Calculated properties

trigonal BaSi2 in P-3m1, external pressure of 4 GPa / DFT (PBEsol) / volume: 23.1 Å³/atom [measured: BaSi2 (P-3m1) at ambient pressure: volume = 25.20 Å³/atom (diffraction)]
SnZrO3 in R3m, +1% (0001) biaxial strain, out-of-plane dimension fixed / r2SCAN meta-GGA / energy relative to the unstrained cell: 3.233 meV/atom / mean in-plane stress, positive in tension: 3.462 GPa
ScInAl2N4 in Pm, +2.4% uniaxial deformation along [010] / PET-OMat-S (machine-learned potential) / energy relative to the unstrained cell: 4.564 meV/atom / uniaxial stress, positive in tension: 4.674 GPa
rocksalt TiN in Fm-3m, -1% uniaxial deformation along [001] / MEAM (force field) / energy relative to the unstrained cell: 1.860 meV/atom / uniaxial stress, positive in tension: -6.328 GPa